First-principles data

NaAs₃O₄I₂ [Amm2], at a pressure of 4 GPa
functional: M06
computed VBM–CBM gap: 1.98 eV

Nb5MoSn2 [P-4m2], -1% biaxial strain in the (001) plane
functional: r2SCAN meta-GGA
strain along the (001) plane normal: 0.714 %

Ge [Ia-3]
functional: GFN1-xTB (tight binding)
remark: without LO-TO splitting
top zone-centre optical mode: 229 cm-1
measured: Ge (diamond, Fd-3m): highest zone-centre phonon = 300.6 cm⁻¹ (Raman)

Fe₂PtPdNi₂ [P4/mmm]
functional: PET-OMat-S (machine-learned potential)
Voigt–Reuss–Hill shear modulus: 75.94 GPa
Young's modulus (Voigt–Reuss–Hill average): 196.6 GPa
single-crystal elastic constant C11: 291.9 GPa
single-crystal elastic constant C12: 65.47 GPa
single-crystal elastic constant C13: 125.4 GPa
single-crystal elastic constant C33: 216.8 GPa

Ba2IrCuZn4 [Amm2]
functional: PET-MAD-S 1.6 (machine-learned potential)
incompressibility: 51 GPa

C₁₄H₈Se₂ [P2₁/c]
functional: evGW@r²SCAN
computed VBM–CBM gap: 4.76 eV

Nb₆V₇ [R3̄m]
functional: PET-OMat-S (machine-learned potential)
incompressibility: 166 GPa

C₁₄H₁₂F₄Br₂N₂ [P2₁/c]
functional: r²SCAN+D3(BJ)
remark: doubtful: the cell isn't fully relaxed
mh* (harmonic average over directions): 4.364 m_0

SnY4S7 [P-3m1]
functional: B3PW91
computed VBM–CBM gap: 2.54 eV

Co₂CuAl₄ [R3̄m], keeping the Ir₂CuAl₄ lattice
functional: r2SCAN meta-GGA
electronic density of states near the Fermi level (within about 0.2 eV): 0.382 states/eV per atom

Mo3RuCN [Imm2], +0.5% uniaxial strain along [100]
functional: DFT (PBEsol)
remark: doubtful: the average over energy may be far from the value at the Fermi level itself, and can even change the other way
electronic density of states near the Fermi level (within about 0.2 eV): 0.657 states/eV per atom

ordered Hf₀.₅Zr₀.₅Se₁.₇₅Te₀.₂₅ [Cm], [001] axis strained by +2%, remaining dimensions unchanged
functional: HSE12s
computed VBM–CBM gap: 0.41 eV

NpSb [Fm-3m]
functional: DFT (PBEsol)
mean atomic volume: 28.6 A^3/atom
measured: volume = 30.58 Å³/atom (diffraction)

Mg₂GeO₄ (magnesium orthogermanate) [Fd3̄m], keeping the Mg₂SiO₄ lattice
functional: DFT (PBEsol)
computed minimum vertical band gap: 3.735 eV
measured: Mg2GeO4 (spinel, Fd-3m): optical gap = 5.1 eV (film, spectroscopic ellipsometry)

InSiTe₃, 2D form, -1.5% in-plane biaxial strain
functional: GLLB-SC
remark: doubtful
mh* (harmonic average over directions): 0.333 m_0

PtV₂S₆ [C2/m], at a pressure of 6 GPa
functional: HSE12s
electronic density of states near the Fermi level (within about 0.2 eV): 0.117 states/eV per atom